HfSr2O4 (space group Pbam, no. 55), biaxial ε∥ = +1.5%, (001) plane / PET-OMat-S (machine-learned potential) / volume: 15.5 Å3/atom
strontium magnesium tungstate (space group P-1, no. 2) / r2SCAN meta-GGA / volume: 12.4 Å3/atom
Hg3ZnSe4 (space group R3m, no. 160) / Stillinger-Weber (force field) / volume: 26.6 Å3/atom
gold (space group R-3m, no. 166) / GAM / volume: 18.9 Å3/atom [measured: Au (Fm-3m): volume = 16.96 Å³/atom (diffraction)]